Simulation summary

CdIn₄Sb₄Se (space group R3m, No. 160) by SevenNet-l3i5 (machine-learned potential) (remark: without LO-TO splitting) => highest zone-center phonon frequency 194 cm⁻¹
Hf2PdTe3Se3 (space group R3) by rVV10 => volume 27.6 Å³ per atom
Cu₂HgBrCl₂I (space group P1, No. 1), -0.8% biaxial strain in the (001) plane by HSE06 => lowest optical phonon at the zone centre (negative if imaginary) 31.76 cm⁻¹
antiperovskite La₃AlN by v2-sregTM => density of states within about 0.4 eV of the Fermi level 0.552 states/eV per atom
Mg3Zn2Se5 (space group I-4m2), +2% uniaxial strain along [110] by r2SCAN => energy relative to the unstrained cell 1.127 meV/atom, uniaxial stress, positive in tension 0.750 GPa
B₅N₄Sb (space group I-4, No. 82) by HSE06 => calculated band gap 3.55 eV
Ti2Ni2Cu2InAl (space group P-4m2), on the lattice of Ti2Pt2Cu2InAl by PBEsol => resistivity from phonons at 300 K (in the basal plane) 50.34 μΩ cm, resistivity from phonons at 300 K (along c) 65.70 μΩ cm, electron-phonon coupling constant λ 0.371, electrons' mean free path at 300 K 3.693 nm
CdAl2SeTe3 (space group P1), +3% uniaxial strain along [010], other dimensions held by DD-RSH-CAM => calculated smallest direct gap 2.637 eV
Ga₃Al₂P₂Sb₃ (space group R3m, No. 160) by r2SCAN => formation energy -0.32 eV per atom
Sn2GeSi (space group Fmm2), -0.5% biaxial strain in the (100) plane by r²SCAN+D3(BJ) => calculated band gap 0.00 eV
Ga₂Al₂AsSb₃ (space group R3m, No. 160) by r2SCAN => density 4.757 g/cm³, mean distance to the nearest neighbour 2.586 Å, lattice constant a 4.278 Å, lattice constant c 41.86 Å, mean distance from the As site to its 4 nearest neighbours 2.549 Å
Y₄AlGa₃O₁₂ (space group P-1, No. 2) by PBEsol => formation energy -2.96 eV per atom
Hf₂Ir (space group I4/mcm, No. 140) by PBEsol => formation energy -0.67 eV per atom
L12 Pt3Pb (space group Pm-3m) by RPA@r²SCAN => formation energy -0.18 eV per atom
RbAgTe (space group P-6m2, No. 187), on the lattice of CsAgTe by LDA => calculated band gap 0.17 eV
Zn3Hg3Se5Te (space group P3m1) by Stillinger-Weber (force field) => bulk modulus 59 GPa
Ni2Cu2Sn (space group I4mm) by HISS => density of states within about 0.2 eV of the Fermi level 0.308 states/eV per atom
HfTiSe₂Te₂ (space group P3m1, No. 156) by rVV10 => bulk modulus 32 GPa
MgY2Al (space group Fm-3m) by LDA (remark: without LO-TO splitting) => highest zone-center phonon frequency 243 cm⁻¹
Li₂GaVO₄ (space group I-4, No. 82) by PBEsol => lowest optical phonon at the zone centre (negative if imaginary) 185.8 cm⁻¹
dicalcium cuprate (space group Immm, No. 71), -1% biaxial strain in the (100) plane by PBEsol+DMFT => calculated band gap 0.84 eV [experiment: unstrained Ca2CuO3 (Immm): band gap = 1.7 eV (electron spectroscopy)]
CdBeZn₂S₄ (space group R3m, No. 160) by PBEsol => lowest optical phonon at the zone centre (negative if imaginary) 41.63 cm⁻¹, mean electronic relative permittivity 6.003, lattice thermal conductivity across the c axis at 300 K 8.985 W/(m K), long-wavelength refractive index (mean over directions) 2.450
Ta₃Cr (space group P4/mmm, No. 123), +2% biaxial strain in the (100) plane, other dimensions held by MS1 => density of states within about 0.2 eV of the Fermi level 1.188 states/eV per atom, mean Fermi velocity 4.276 10⁵ m/s, energy relative to the unstrained cell 16.84 meV/atom, mean in-plane stress, positive in tension 8.219 GPa
HgZn2CdSSe3 (space group Cm), +0.75% biaxial strain in the (001) plane by PBEsol (remark: without LO-TO splitting) => highest zone-center phonon frequency 267 cm⁻¹
magnesium hexafluorotitanate (space group Fm-3m, No. 225) by AM05 (remark: doubtful) => mean electron effective mass 5.91 electron masses
Ti₂SnAsTe₂ (space group P-4m2, No. 115) by LDA => volume 20.1 Å³ per atom
magnesium silicide (space group P4/nmm, No. 129) by LDA => volume 19.1 Å³ per atom [experiment: Mg2Si (Fm-3m): volume = 21.34 Å³/atom (diffraction)]
GaAl₂N₃ (space group P6₃mc, No. 186), -0.5% biaxial strain in the (0001) plane by r2SCAN => lowest optical phonon at the zone centre (negative if imaginary) 81.28 cm⁻¹, mean lattice thermal conductivity at 300 K 169.9 W/(m K), lattice thermal conductivity across the c axis at 300 K 204.0 W/(m K), lattice thermal conductivity along the c axis at 300 K 101.6 W/(m K), mean lattice thermal conductivity at 300 K with a single isotope of each element 178.9 W/(m K)
GaIn₂BP₄ (space group Pm, No. 6) by LAK => calculated smallest direct gap 1.060 eV
Sr2GaO4 (space group I4/mmm) by r2SCAN => density 5.405 g/cm³, mean distance to the nearest neighbour 2.117 Å, lattice constant a 3.887 Å, lattice constant c 12.56 Å, mean distance from the Ga site to its 6 nearest neighbours 1.967 Å
Ba₂SrInC (space group P4/mmm, No. 123) by MS-PBEl => volume 35.5 Å³ per atom
LuTiAl6 (space group P4/mmm) by r2SCAN => resistivity from phonons at 300 K (in the basal plane) 11.65 μΩ cm, resistivity from phonons at 300 K (along c) 11.11 μΩ cm, electron-phonon coupling constant λ 0.282, electrons' mean free path at 300 K 13.73 nm